Simulation summary

Q: What does LDA give for TaAlCu4 [#216]?
A: The D(E) averaged from about 0.2 eV below to about 0.2 eV above EF is 0.892 states/eV per atom.

Task: estimate the LDA result for GeSi3 [#51] (uniaxially strained by -1% along [100]).
Answer: elastic strain energy 1.020 meV atom⁻¹ and axial stress under uniaxial loading (tensile positive) -1.598 GPa

As measured, GaSe (P63/mmc) has a band gap of 2.0 eV.
Q: What does rev-vdW-DF2 give for 2H β-GaSe?
A: The calculated band gap is 0.7 eV.

In the lab, BaO (Fm-3m) shows a static permittivity of 34 (298 K).
Q: What does LDA give for B1 BaO?
A: The static dielectric constant κ is 62.